Computed values

1. TaNbO5 (P21/m), (010) surface, 5.8 Å film: DFT-LDA electron affinity 4.18 eV
2. WSSe (No. 160), atomically thin sheet, number of layers: 2: DFT-LDA (remark: doubtful) electron affinity 4.49 eV
3. Si3C5 (No. 8), atomically thin sheet, number of layers: 2: HSE06@PBE (remark: doubtful) electron affinity 3.85 eV
4. CuSbPCl (No. 156), atomically thin sheet, layer count 1: PBE+D3(BJ) (remark: doubtful) electron affinity 5.53 eV
5. In2AlSe3, atomically thin sheet: HSE06@PBE electron affinity 3.64 eV
6. CdZnSe2 (P3m1), (11-20) surface, 6.3 Å film: DFT (PBE) electron affinity 3.97 eV
7. ordered GeS0.25Se0.25Te0.5(010) surface (No. 8), 4.0 Å slab: HSE06@PBE electron affinity 3.71 eV
8. 3R-MoSe2 (R3m), sheet, 3 layers: HSE06@PBE (remark: doubtful) electron affinity 3.74 eV
9. rock-salt SrSe (Fm-3m), (110) surface, 19.7 Å film: HSE06@PBE electron affinity 1.99 eV [measured: SrSe (Fm-3m): electron affinity = 1.77 eV (temperature dependence of conductivity and thermionic emission)]
10. α-germanium selenide (No. 62), atomically thin sheet, number of layers: 4: rev-vdW-DF2 electron affinity 3.91 eV [measured: GeSe (Pnma): electron affinity = 4.27 eV (ionisation energy less the band gap)]
11. ordered TiPtGe0.5Si0.5(11-20) surface (No. 160), 8.3 Å slab: DFT (PBEsol) electron affinity 4.19 eV
12. ScSb3SeTe5, sheet: r2SCAN meta-GGA (remark: doubtful) electron affinity 4.03 eV
13. SrNi2As2(101) surface (No. 139), 3.9 Å slab: DFT (PBE) electron affinity 4.50 eV
14. Li2AuAlAs2(11-20) surface (No. 160), 6.4 Å slab: DFT (PBEsol) electron affinity 4.23 eV
15. GaAsP2Se6 (R3), sheet, 2 layers: optB88-vdW electron affinity 4.58 eV
16. Al3Sb2P (I-4m2), (100) surface, 10.6 Å film: RPBE electron affinity 4.31 eV
17. M'-YTaO4 (P2/c), (010) surface, 16.3 Å film: HSE06@PBE electron affinity 2.80 eV
18. r-boron nitride (No. 160), atomically thin sheet, layer count 1: rev-vdW-DF2 electron affinity 1.60 eV [measured: BN (cubic, F-43m): electron affinity = -0.3 eV]
19. LiAgF2(100) surface (No. 31), 9.4 Å slab: rSCAN electron affinity 4.76 eV
20. Pb2SSe (R-3m), (11-20) surface, 4.3 Å film: DFT (PBE) electron affinity 3.15 eV
21. ordered Cd0.5Zn0.5Te(11-20) surface (No. 156), 9.0 Å slab: PBE+D3 electron affinity 3.62 eV
22. ordered Zr0.5Ti0.5PCl (No. 6), atomically thin sheet, number of layers: 3: r2SCAN+D3(BJ) (remark: doubtful) electron affinity 5.84 eV
23. YSc2InN4(100) surface (No. 119), 4.6 Å slab: RPBE electron affinity 2.01 eV
24. TiCl3, Sn substituting for Ti in a sheet, 25% Sn: DFT (PBE) electron affinity 5.26 eV
25. B1 potassium fluoride(001) surface, 10.8 Å slab: PBE0@PBE electron affinity 0.40 eV
26. AgInSe2 (silver indium selenide) (No. 129), (100) surface plane, 7.8 Å slab: r2SCAN meta-GGA electron affinity 4.98 eV
27. HfPt2S6, sheet: PW91 electron affinity 4.66 eV
28. AgBiS2 (silver bismuth sulfide) (No. 166), (11-20) surface plane, 4.1 Å slab: HSE06 hybrid DFT electron affinity 2.82 eV
29. ordered LiCl0.5Br0.5(110) surface (No. 123), 5.3 Å slab: DFT (PBEsol) electron affinity 1.21 eV
30. SnBiSbS4 (R3m), sheet, 1 layer: rev-vdW-DF2 (remark: doubtful) electron affinity 5.42 eV
31. ordered In0.6Ga0.4P0.2As0.8(11-20) surface (No. 160), 6.3 Å slab: DFT (PBE) electron affinity 4.48 eV
32. Li2NbBiO6(11-20) surface (No. 148), 10.4 Å slab: vdW-DF-cx electron affinity 6.25 eV